DFT results

Compound; Space group; System; Method; Remark; Result; experiment
PtCuBa2Ge6; No. 38; -; HSE06; -; density of states within about 0.2 eV of the Fermi energy 0.281 states/eV per atom; -
Sc2YS3; No. 164; -; PET-OMat-S (machine-learned potential); -; wavenumber of the lowest-lying optical phonon at the Brillouin zone centre (negative if imaginary) 123.9 1/cm; -
AlInSbBi; Pmm2; -2.4% biaxial strain in the (010) plane, other dimensions held; r2SCAN+D3(BJ); -; theoretical lowest direct bandgap 0.198 eV; -
BaPbF6; R-3; +2.25% shear strain between [1-100] and [0001]; PET-MAD-S 1.6 (machine-learned potential); -; "strain energy E_s 0.337 meV per atom; tangential stress 0.320 GPa"; -
Zn2PdNiAs2; No. 115; +1.5% uniaxial strain along [100]; WC; -; average volume per atom 16 Å3/atom; -
ZrTa2Mg; No. 99; -; PBEsol; doubtful: the cell is unstable against strain in DFT; "elastic tensor component C11 177.4 GPa; elastic tensor component C12 107.0 GPa; elastic tensor component C13 67.43 GPa; elastic tensor component C33 190.9 GPa; elastic tensor component C44 35.15 GPa"; -
InBN2; No. 115; +3% uniaxial strain along [001], other dimensions held; HSE06; -; theoretical lowest direct bandgap 1.691 eV; -
ordered Cs1.5Rb0.5AuAs; No. 6; -; r2SCAN; -; average volume per atom 36 Å3/atom; -
SnZr2S6; No. 12; -; r2SCAN+D3(BJ); -; average volume per atom 23 Å3/atom; -
ZrV3Ru4; P4/mmm; -; PBEsol; -; heat of formation -0.3 eV/atom; -
TaN; Cmcm; -; r2SCAN; -; average volume per atom 11 Å3/atom; TaN (P6/mmm): volume = 11.28 Å³/atom (diffraction)
Ti4Mo3Pt; Pmmm; -; AM05; -; heat of formation -0.3 eV/atom; -
Tl3KF4; No. 6; -; PBEsol; doubtful; reciprocal of the direction-averaged inverse hole effective mass 0.932 mₑ; -
GaNbHf2; No. 123; -; PET-OMAD-S (machine-learned potential); -; wavenumber of the lowest-lying optical phonon at the Brillouin zone centre (negative if imaginary) 90.85 1/cm; -
MoTiTe4; No. 187; -; LDA; -; heat of formation -0.5 eV/atom; -
NiPtGe2Si2; No. 166; -; HSE06; -; average volume per atom 16 Å3/atom; -
Zn3CaSeTe3; No. 160; -; r2SCAN; -; reciprocal of the direction-averaged inverse hole effective mass 0.386 mₑ; -
In3Al2N4Sb; R3m; -; HSE03; -; average volume per atom 16 Å3/atom; -
CaZrCo2; P4/mmm; -; r2SCAN; -; "spin polarization near the Fermi level -16.25 %; highest spin moment of any atom 1.197 Bohr magnetons"; -
MoVTi6C4; No. 160; -; HSE06; -; average volume per atom 12 Å3/atom; -
Cu2MoZr3; No. 123; -; PBEsol; -; wavenumber of the lowest-lying optical phonon at the Brillouin zone centre (negative if imaginary) 74.72 1/cm; -
Al2BP2As; No. 119; -1.6% biaxial strain in the (001) plane; r2SCAN; -; "lattice parameter along the a axis 3.596 angstrom; unit-cell edge length c 16.42 angstrom; crystallographic density D_x 3.154 g/cm³; average nearest-neighbor distance 2.220 angstrom; shortest center-to-vertex distance in the Al coordination polyhedron 2.327 angstrom; first-shell Al bond distance (max.) 2.371 angstrom"; -
monoclinic tungstia; No. 14; -3% uniaxial strain along [100], other dimensions held; r2SCAN; -; wavenumber of the lowest-lying optical phonon at the Brillouin zone centre (negative if imaginary) 38.01 1/cm; -
In2YLa5N2; No. 139; -; HSE06; -; "elastic tensor component C33 138.3 GPa; elastic tensor component C44 53.30 GPa; VRH Poisson's ratio 0.223; longitudinal wave velocity of the polycrystalline aggregate 4.621 km s⁻¹; transverse sound velocity v_t of the polycrystalline aggregate 2.757 km s⁻¹; Debye temperature derived from elastic moduli 305.7 K"; -
CuRu2W; No. 225; -; MACE-MPA-0 (machine-learned potential); -; heat of formation 0.1 eV/atom; -
FePdOTe; No. 129; -1% uniaxial strain along [110]; PBEsol; -; average volume per atom 15 Å3/atom; -
TiHf2GeC4; No. 156; -; PBEsol+DMFT; -; theoretical band gap E_g 0.9 eV; -
ordered CuTa0.25Nb0.75O3; No. 5; -; r2SCAN; -; average volume per atom 14 Å3/atom; -
Sr4P2HBr; R-3m; -; r2SCAN; -; theoretical band gap E_g 1.9 eV; -
Zn3BeTe4; No. 156; -; r2SCAN; without LO-TO splitting; top zone-centre optical mode 457 1/cm; -
PdTiB; No. 164; -; MACE-MPA-0 (machine-learned potential); without LO-TO splitting; top zone-centre optical mode 688 1/cm; -
Al2CuNaO4; No. 166; 1 + 1 superlattice; CAM-B3LYP; -; median photon energy of the optical transitions 17.92 eV; -